First-principles data

NbNO2F6 in C2/m by r²SCAN+D3(BJ) (remark: doubtful) => hole mass (harmonic mean over directions) 6.764 m_e
CsInSe3 in Cc by DFT (PBEsol) => hole mass (harmonic mean over directions) 1.384 m_e
Cs2GeClBr3 in Immm, -3% biaxial strain in the (001) plane by r2SCAN meta-GGA => hole mass (harmonic mean over directions) 0.138 m_e, energy relative to the unstrained cell 11.38 meV/atom, mean in-plane stress, positive in tension -1.695 GPa
barium strontium titanium oxide (BaSr2Ti3O9) in P-3m1, +1.6% biaxial strain in the (0001) plane by r2SCAN meta-GGA => hole mass (harmonic mean over directions) 1.249 m_e, energy relative to the unstrained cell 7.040 meV/atom, mean in-plane stress, positive in tension 5.976 GPa
10H-zinc sulphide in P6_3mc, +2.25% shear strain between [11-20] and [1-100] by DFT (PBEsol) => hole mass (harmonic mean over directions) 0.421 m_e, energy relative to the unstrained cell 1.030 meV/atom, shear stress 0.751 GPa [measured: unstrained ZnS (phase not stated): hole mass = 0.59 m_e]
gold gallium chloride (AuGaCl4) in P-1 by SCAN+rVV10 (remark: doubtful) => hole mass (harmonic mean over directions) 3.926 m_e
LiAgTlAlS4 in I-4 by WC (remark: doubtful) => hole mass (harmonic mean over directions) 1.404 m_e
Sc2PAlO6 in R3 by DFT (PBEsol) (remark: doubtful) => hole mass (harmonic mean over directions) 2.276 m_e
titanium iridium rhodium arsenide (Ti4IrRh3As4) in P-43m by vdW-DF-cx => hole mass (harmonic mean over directions) 0.528 m_e
C8H12S4 in P-1, at 0.5 GPa by TASK (remark: doubtful) => hole mass (harmonic mean over directions) 2.433 m_e
C7H5NO5 in P-1, -0.8% biaxial strain in the (100) plane by HSE06+D3 (remark: doubtful) => hole mass (harmonic mean over directions) 3.556 m_e
PbAg2C2O6 in P-3, on the lattice of CaAg2C2O6 by SCAN => hole mass (harmonic mean over directions) 3.471 m_e
bismuth disulfide in C2/m, at 2 GPa by r2SCAN meta-GGA (remark: doubtful) => hole mass (harmonic mean over directions) 0.320 m_e
MgIn2Se2Te2 in C2, -3.6% biaxial strain in the (001) plane, other dimensions held by OFR2 => hole mass (harmonic mean over directions) 0.262 m_e
As2OS2 in C2/m by r²SCAN+D4 (remark: doubtful) => hole mass (harmonic mean over directions) 1.033 m_e
beta-lithium orthotantalate, -2% uniaxial strain along [100] by r2SCAN meta-GGA (remark: doubtful) => hole mass (harmonic mean over directions) 1.873 m_e
Ge2PbCl7F in Cm by DFT-LDA => hole mass (harmonic mean over directions) 1.775 m_e
thallium strontium bismuth oxide (TlSr2BiO5) in Immm by r2SCAN meta-GGA => hole mass (harmonic mean over directions) 1.112 m_e
C12H10N2Te2 in P1 by rVV10 (remark: doubtful) => hole mass (harmonic mean over directions) 4.946 m_e
alpha-cesium lead tribromide, +0.5% uniaxial strain along [110] by DFT-LDA => hole mass (harmonic mean over directions) 0.106 m_e, energy relative to the unstrained cell 0.039 meV/atom, uniaxial stress, positive in tension 0.063 GPa [measured: unstrained CsPbBr3 (Pnma): hole mass = 0.26 m_e (angle-resolved photoelectron spectroscopy)]
C14H14N4O4 in P-1, at 2 GPa by r²SCAN+D3(BJ) (remark: doubtful) => hole mass (harmonic mean over directions) 8.686 m_e
POCl3 in Pmn2_1 by rev-vdW-DF2 (remark: doubtful) => hole mass (harmonic mean over directions) 2.453 m_e
ZnAl4Sb4S in R3m by DFT-LDA => hole mass (harmonic mean over directions) 0.188 m_e
BaPbSnO4 in Cmc21 by GAM => hole mass (harmonic mean over directions) 1.536 m_e
AlB2N3 in C2/m, at 1 GPa by r²SCAN+rVV10 (remark: doubtful) => hole mass (harmonic mean over directions) 1.023 m_e
Sr2Lu2O5 in P4/mmm by mBJ => hole mass (harmonic mean over directions) 2.224 m_e
carbon dioxide-I by r²SCAN+D3(BJ) (remark: doubtful) => hole mass (harmonic mean over directions) 4.484 m_e
Ag2CdSiSe4 in Pmn2_1 by DFT (PBEsol) => hole mass (harmonic mean over directions) 0.294 m_e, median energy of the optical transitions 4.245 eV
AuS2Cl in C222_1, +1% uniaxial strain along [100], other dimensions held by rev-vdW-DF2 (remark: doubtful) => hole mass (harmonic mean over directions) 1.513 m_e
C6H6N2O2Te in P-1 by rVV10 => hole mass (harmonic mean over directions) 2.181 m_e
Ge2H6O2Se in Cmcm, on the lattice of Ge2H6O2S by rVV10 (remark: doubtful) => hole mass (harmonic mean over directions) 1.995 m_e
lutetium silver sulfide (LuAgS2) in I4_1md, at 1.5 GPa by SCAN => hole mass (harmonic mean over directions) 0.546 m_e